Simulation summary

When Ti2AgCu3 (P3m1) is calculated with EAM (force field) (remark: without LO-TO splitting), the highest zone-center phonon frequency is 272 cm⁻¹.
We ran r2SCAN meta-GGA on Ag2CuSn (Pm) (+2.4% biaxial strain in the (001) plane, other dimensions held) (remark: doubtful) and found that its energy relative to the unstrained cell is 12.15 meV/atom.
We ran revPBE on Pb2SeSO6 (Pm) and found that its calculated band gap is 3.02 eV.
As measured, MgFe2O4 (Fd-3m) has a volume of 10.43 Å³/atom (diffraction). We ran DFT (PBEsol) on MgFe2O4 (Fd-3m) (remark: not the ground state) and found that its volume is 10.5 Å³ per atom.
When LiBiHf2O6 (I-42m) (at 8 GPa) is calculated with DFT (PBEsol), the lattice constant a is 5.497 Å, the lattice constant c is 8.080 Å, the density is 9.097 g/cm³, the mean distance to the nearest neighbour is 2.107 Å, the shortest distance from Bi to its first shell of neighbours is 2.382 Å and the longest distance from Bi to its first shell of neighbours is 2.382 Å.
When unstrained TiO2 (rutile, P42/mnm) is measured, the highest zone-centre phonon is 826 cm⁻¹ (Raman-active B2g mode). When rutile (TiO2) (uniaxial [100] strain of +2%, laterally clamped) is calculated with DFT (PBEsol) (remark: without LO-TO splitting), the highest zone-center phonon frequency is 769 cm⁻¹.
We ran DFT (PBE) on MoWAl2N4 (P3m1) (ε_[0001] = +1.5%, uniaxial) and found that its density of states within about 0.4 eV of the Fermi level is 0.575 states/eV per atom.
When BaSnCO (P3m1) is calculated with DFT (PBE), the density of states within about 0.2 eV of the Fermi level is 0.024 states/eV per atom.